According to Stillinger-Weber (force field), ordered HgS$_{0.75}$Se$_{0.25}$ (P3m1) has a volume per atom of 25.8 Å^3/atom.
At the optB88-vdW level, Ca$_{3}$LaGe$_{8}$ (P$\bar{4}$m2) shows a volume per atom of 25.0 Å^3/atom.
At the PBE+D3(BJ) level, WMo3Te8 (Pm) (+0.5% uniaxial strain along [010]) shows a volume per atom of 24.4 Å^3/atom.
At the LAK level, rock-salt NbC (Fm-3m) shows a volume per atom of 11.5 Å^3/atom. Experimentally, it has a volume of 11.16 Å³/atom (diffraction).
According to MACE-MPA-0 (machine-learned potential), ZrTe (Fm-3m) has a volume per atom of 25.7 Å^3/atom. In the lab, ZrTe (P-6m2) shows a volume of 23.63 Å³/atom (diffraction).
According to SevenNet-l3i5 (machine-learned potential), MgAgZnPb (F$\bar{4}$3m) has a volume per atom of 22.0 Å^3/atom.
According to GGA-PBE, YRe$_{2}$SiC (Cmcm) (+1% biaxial strain in the (001) plane) has a volume per atom of 15.8 Å^3/atom.
At the r²SCAN level, ThSb$_{2}$ (P4/nmm) shows a volume per atom of 29.8 Å^3/atom. Measurements on it find a volume of 28.97 Å³/atom (diffraction).
At the PET-OMat-S (machine-learned potential) level, TaNbCo3Ga (P-6m2) shows a volume per atom of 13.3 Å^3/atom.
At the Tersoff (force field) level, ordered Ge$_{0.875}$Si$_{0.125}$ (Cmm2) (-1% biaxial strain in the (001) plane) shows a volume per atom of 21.9 Å^3/atom.
At the GGA-PBEsol level, TaMoCo$_{3}$Ni$_{3}$ (Pm) (-2.25% biaxial strain in the (001) plane) shows a volume per atom of 11.2 Å^3/atom.
According to GGA-PBE, LaYO3 (P3m1) has a volume per atom of 15.3 Å^3/atom.
According to PET-OMat-S+D3(BJ) (machine-learned potential), WMoS$_{3}$Se (P3m1) (-1.2% biaxial strain in the (0001) plane) has a volume per atom of 17.7 Å^3/atom.
According to PBE+D3(BJ), PbCdSe$_{2}$ (P$\bar{6}$m2) has a volume per atom of 33.6 Å^3/atom.
At the r²SCAN+rVV10 level, Ti$_{3}$Mo$_{3}$Co$_{7}$ (R3m) (+1.5% biaxial strain in the (11-20) plane) shows a volume per atom of 12.6 Å^3/atom.
According to GGA-PBE, Ga3P2As (P3m1) has a volume per atom of 22.2 Å^3/atom.
At the GGA-PBE level, LaFePtGe$_{2}$ (I$\bar{4}$m2) (+3% biaxial strain in the (001) plane) shows a volume per atom of 19.7 Å^3/atom.
According to PET-OMat-S (machine-learned potential), ordered In$_{0.5}$Ga$_{0.5}$P (P3m1) has a volume per atom of 23.6 Å^3/atom.
At the GFN1-xTB (tight binding) level, In3AlN4 (Pm) (-0.75% uniaxial strain along [010]) shows a volume per atom of 16.0 Å^3/atom.
At the r²SCAN level, Ba$_{4}$Ta$_{2}$O$_{9}$ (P6$_{3}$/m) (+2.4% biaxial strain in the (0001) plane) shows a volume per atom of 18.1 Å^3/atom. Measurements on unstrained Ba4Ta2O9 (P63/m) find a volume of 17.83 Å³/atom (diffraction).
At the GGA-PBEsol level, ZrTaNb$_{2}$N$_{4}$ (P$\bar{6}$m2) (+1.5% uniaxial strain along [0001]) shows a volume per atom of 10.8 Å^3/atom.
At the GGA-PBEsol level, Te (P3$_{1}$21) shows a volume per atom of 32.0 Å^3/atom. As measured, Te (P3121) has a volume of 33.99 Å³/atom (diffraction).
According to r²SCAN, PtAl (R$\bar{3}$m) has a volume per atom of 14.9 Å^3/atom.
According to SevenNet-0 (machine-learned potential), CoCuC$_{2}$ (Amm2) (at 4.5 GPa) (remark: doubtful: it relaxed to a cell whose proportions differ from the given one's by over 8%) has a volume per atom of 7.5 Å^3/atom.
According to GFN1-xTB (tight binding), In7NP3As3 (Imm2) (+1.5% biaxial strain in the (001) plane) has a volume per atom of 25.7 Å^3/atom.
According to GGA-PBE, LiFeF$_{4}$ (I4$_{1}$/amd) (at 7.5 GPa) (remark: not the ground state) has a volume per atom of 10.5 Å^3/atom.
At the GGA-PBEsol level, Tl2Au2SnS4 (Ibam) shows a volume per atom of 24.6 Å^3/atom.
At the Stillinger-Weber (force field) level, 8H-ZnS (P63mc) (+0.5% biaxial strain in the (10-10) plane) shows a volume per atom of 19.8 Å^3/atom. In experiments on unstrained ZnS (8-layer polytype, P63mc), the volume is 19.71 Å³/atom (diffraction).
At the GGA-PBE level, HfGeSi$_{2}$O$_{8}$ (I$\bar{4}$m2) shows a volume per atom of 10.4 Å^3/atom.
At the DFT-LDA level, 1T-SnSe2 (P-3m1) shows a volume per atom of 24.5 Å^3/atom. Experimentally, SnSe2 (P-3m1) has a volume of 25.74 Å³/atom (diffraction).
At the PET-MAD-S 1.6 (machine-learned potential) level, Cu$_{2}$AuAl (F$\bar{4}$3m) shows a volume per atom of 13.7 Å^3/atom.
At the MS2 level, NiAl$_{2}$ (P$\bar{3}$m1) shows a volume per atom of 13.4 Å^3/atom.